DFT results

Calculations on copper at the palladium position (Cu_Pd) (next to 3 Ni and 9 Pd) in NiPd [No. 164] (x_Cu = 16.7%) with DFT-PBE yield a density of states within about 0.4 eV of the Fermi energy of 1.418 states/eV per atom, a DOS spin polarization near EF of -50.09 %, a net spin magnetization integrated over the cell of 4.894 Bohr magnetons and a highest spin magnetic moment among all atomic sites of 0.776 Bohr magnetons.
With PW91, we obtain for HfTiTa4Nb2C8 [No. 2] a density of states within about 0.4 eV of the Fermi energy of 0.323 states/eV per atom.
Calculations on Heusler Ni2MnSn with vdW-DF-cx yield a density of states within about 0.4 eV of the Fermi energy of 0.657 states/eV per atom, a DOS spin polarization near EF of -26.02 % and a highest spin magnetic moment among all atomic sites of 3.406 Bohr magnetons.
Calculations on Mo substituting for Ti in TiTaSi4 [C2] (1 in 5) with DFT-PBEsol yield a density of states within about 0.4 eV of the Fermi energy of 0.420 states/eV per atom.
Calculations on TaWSi4 [No. 2] with DFT (LDA) yield a density of states within about 0.4 eV of the Fermi energy of 0.235 states/eV per atom.
With vdW-DF, we obtain for Be2YTaSi2 [No. 164] a density of states within about 0.4 eV of the Fermi energy of 0.218 states/eV per atom.
Calculations on titanium at the tantalum position (Ti_Ta) in cubic Laves phase TaCr2 (x_Ti = 25%) with DFT-PBE yield a density of states within about 0.4 eV of the Fermi energy of 0.836 states/eV per atom.
Calculations on phosphorus at the selenium position (P_Se) in ZrSnS2Se2 [No. 10] (x_P = 12.5%) with optB88-vdW yield a density of states within about 0.4 eV of the Fermi energy of 0.239 states/eV per atom.
Calculations on TiCu6Ga [No. 123] with rev-vdW-DF2 yield a density of states within about 0.4 eV of the Fermi energy of 0.660 states/eV per atom.
Calculations on tin at the zinc position (Sn_Zn) (site 6 of 7) in Ag3Zn7 [No. 156] (x_Sn = 4.76%) with revPBE (remark: doubtful) yield a density of states within about 0.4 eV of the Fermi energy of 0.265 states/eV per atom.
With DFT-PBE, we obtain for TaNbW2 [P2/m] a density of states within about 0.4 eV of the Fermi energy of 0.689 states/eV per atom.
With r²SCAN+D3(BJ), we obtain for C2As2Te [P-3m1] a density of states within about 0.4 eV of the Fermi energy of 0.228 states/eV per atom.
In the lab, Co2B (I4/mcm) shows an ordered moment of 0.8 μB (tetragonal CuAl2-type, for Co). Calculations on dicobalt boride [No. 140] with DFT-PBEsol yield a density of states within about 0.4 eV of the Fermi energy of 1.061 states/eV per atom, a DOS spin polarization near EF of -50.60 % and a highest spin magnetic moment among all atomic sites of 1.048 Bohr magnetons.
Calculations on ZrTaAlC [No. 187] with DFT-PBE yield a density of states within about 0.4 eV of the Fermi energy of 0.359 states/eV per atom.
Calculations on copper with DFT-PBE yield a density of states within about 0.4 eV of the Fermi energy of 0.287 states/eV per atom.
With SCAN, we obtain for hafnium at the zirconium position (Hf_Zr) in ZrV2 [No. 141] (-1.2% equibiaxial strain parallel to (001), Hf doping level 25%) a density of states within about 0.4 eV of the Fermi energy of 1.807 states/eV per atom.
With DFT-PBE, we obtain for neutral hydrogen in an interstitial position (H_i) in θ-Al2Cu [No. 140] (cell size N_atoms = 24) a density of states within about 0.4 eV of the Fermi energy of 0.315 states/eV per atom.
Experimentally, unstrained Ni (fcc, Fm-3m) has an ordered moment of 0.6 μB (for Ni, 0 K, neutron diffraction). With DFT-r2SCAN, we obtain for nickel [No. 139] (biaxially strained by +1.5% in the (001) plane) a density of states within about 0.4 eV of the Fermi energy of 1.244 states/eV per atom, a DOS spin polarization near EF of -76.39 % and a highest spin magnetic moment among all atomic sites of 0.784 Bohr magnetons.
Calculations on silver at the nickel position (Ag_Ni) (next to 2 Al, 6 Ni and 6 Si) in CoNi4Al2Si3 [No. 38] (x_Ag = 25%) with LAK yield a density of states within about 0.4 eV of the Fermi energy of 0.433 states/eV per atom.
With PBE+D3(BJ), we obtain for a neutral vacancy on the sulfur sublattice (V_S) (next to 3 Nb) in NbWS4 [No. 187] (cell size N_atoms = 24) a density of states within about 0.4 eV of the Fermi energy of 0.282 states/eV per atom.
Calculations on Ge substituting for Si (site 1 of 3) in HfTi3Si8 [C222] (1 in 16) with DFT-PBE yield a density of states within about 0.4 eV of the Fermi energy of 0.339 states/eV per atom.
With PW91, we obtain for a neutral Sn vacancy (site 1 of 3) in SnSiGe2 [Pm] (24-atom cell) a density of states within about 0.4 eV of the Fermi energy of 0.232 states/eV per atom.
Calculations on a neutral vacancy on the arsenic sublattice (V_As) (3-fold site) in InBAs2 [No. 156] (cell size N_atoms = 36) with DFT-PBEsol yield a density of states within about 0.4 eV of the Fermi energy of 0.203 states/eV per atom.
Calculations on sulfur at the nitrogen position (S_N) in HfNbCN [No. 160] (substituted fraction x = 1/7) with DFT-PBEsol yield a density of states within about 0.4 eV of the Fermi energy of 0.327 states/eV per atom.